| Compound | Symmetry | Case | Method | Remark | Result | experiment |
|---|---|---|---|---|---|---|
| rhombohedral Y₂PdZnO₆ | R3̄, No. 148 | - | SCAN+rVV10 | - | electron effective mass 2.21 m_e | - |
| cubic MgTaRuAu | F4̄3m, No. 216 | - | PBEsol | doubtful: the cell is unstable against strain in DFT | elastic constant C11 175.2 GPa; elastic constant C12 191.1 GPa; elastic constant C44 68.13 GPa | - |
| ZrNbPt2Pd4 | P4/mmm | - | TPSS | - | density of states within about 0.2 eV of the Fermi level 0.912 states/eV per atom | - |
| double perovskite Ba₂CuOsO₆ | - | - | r2SCAN | - | density of states within about 0.2 eV of the Fermi level 0.635 states/eV per atom; spin polarisation near the Fermi level 60.93 %; largest spin moment on one atom 1.154 μB | - |
| rhombohedral CuIF₆ | R3̄, No. 148 | - | PBEsol | - | volume 17 Å³/atom | - |
| monoclinic IrCo₂Ni₈ | C2/m, No. 12 | -1% uniaxial strain along [010] | PBEsol | - | magnetic moment 0.8 μB/atom | - |
| triclinic AlPTe₂Se₂ | P1, No. 1 | - | r2SCAN | - | elastic Debye temperature 175.3 K | - |
| rhombohedral Mg₃S₂Se | R3m, No. 160 | - | PET-OMat-S (machine-learned potential) | - | shear modulus (Hill average) 17.30 GPa; Young's modulus (Hill average) 46.57 GPa; elastic constant C11 75.84 GPa; elastic constant C12 41.63 GPa; elastic constant C13 34.80 GPa; elastic constant C33 79.15 GPa | - |
| tetragonal PtTiGeSi | P4mm, No. 99 | - | RPA@r2SCAN | - | formation energy -0.4 eV/atom | - |
| Ni2In-type strontium hydride | - | - | r2SCAN | - | volume 14 Å³/atom | SrH2 (Pnma): volume = 14.93 Å³/atom (293 K, diffraction) |
| Cu3IrCd8 | Pm-3m | - | r2SCAN | - | volume 20 Å³/atom | - |
| monoclinic Hf₂SnO | Cc, No. 9 | - | MS-B86bl | - | formation energy -1.3 eV/atom | - |